{"formula": "ordered SnTe₀.₅S₀.₅", "sg": "P4/mmm", "xc": "PET-OMat-S (machine-learned potential)", "volume [Å³ per atom]": 29.3}
{"formula": "cubic strontium titanium oxide", "sg": "Pm3̄m", "case": "uniaxial strain ε = +2.4% along [110]", "xc": "HSE06", "theoretical band gap [eV]": 3.21, "experimental value": "unstrained SrTiO3 (perovskite, Pm-3m): band gap = 3.27 eV"}
{"formula": "SnRuSe₄", "sg": "Cmmm", "xc": "PBEsol", "remark": "doubtful: it includes the strain energy of another functional's geometry", "formation energy [eV per atom]": -0.05}
{"formula": "CoNiCu₂", "sg": "Pmm2", "case": "[100] axis strained by +2%, remaining dimensions unchanged", "xc": "PBE", "remark": "doubtful", "uniaxial stress, positive in tension [GPa]": 5.140}
{"formula": "lutetium orthotantalate", "sg": "P2/c", "xc": "PBE", "volume [Å³ per atom]": 12.6, "experimental value": "volume = 11.92 Å³/atom (diffraction)"}
{"formula": "HfPtS₄", "sg": "P2/m", "case": "(100) plane strained biaxially by +0.75%", "xc": "SevenNet-0+D3(BJ) (machine-learned potential)", "lowest optical phonon at the zone centre (negative if imaginary) [cm⁻¹]": 42.69}
{"formula": "ordered In₀.₇₅Ga₀.₂₅S", "sg": "P3m1", "xc": "PBE+D3(BJ)", "theoretical smallest direct gap [eV]": 0.764}
{"formula": "WTi₂ReS₈", "sg": "P6̄m2", "case": "(0001) plane strained biaxially by -0.8%", "xc": "PBE", "remark": "doubtful: the cells may be in different spin or electronic states, so their differences needn't come from the stated change", "largest spin moment on one atom [μB]": 0.000}
{"formula": "GeSb2Se2Te2", "case": "sheet, +2.25% uniaxial strain along a shortest lattice vector, other dimensions held", "xc": "WC", "remark": "doubtful: the k-points may have missed a band edge, or a crossing of bands", "electron affinity [eV]": 5.35}
{"formula": "scandium(III) chloride", "case": "two-dimensional structure, at the lattice parameters of FeCl₃", "xc": "PBE", "mean distance to the nearest neighbour [Å]": 2.481, "height between the outermost atoms [Å]": 2.908, "mean distance from the Sc site to its 6 nearest neighbours [Å]": 2.481}
{"formula": "Ag2ZnSnS4", "sg": "I-4", "xc": "vdW-DF-cx", "theoretical band gap [eV]": 0.43}
{"formula": "W₅N₆", "sg": "P6₃/mcm", "xc": "MACE-MPA-0 (machine-learned potential)", "volume [Å³ per atom]": 10.3}
{"formula": "OsFeSb₃As", "sg": "Pm", "xc": "PBE", "remark": "doubtful", "density of states within about 0.2 eV of the Fermi level [states/eV per atom]": 0.228}
{"formula": "HfZrTiSe₆", "sg": "P3m1", "xc": "MACE-MPA-0 (machine-learned potential)", "formation energy [eV per atom]": -0.98}
{"formula": "Pb2Hg2SSe3", "sg": "Pm", "xc": "B3PW91", "theoretical smallest direct gap [eV]": 1.417}
{"formula": "IrNiGe₂", "sg": "Pmn2₁", "xc": "PBE", "remark": "doubtful", "density of states within about 0.2 eV of the Fermi level [states/eV per atom]": 0.193}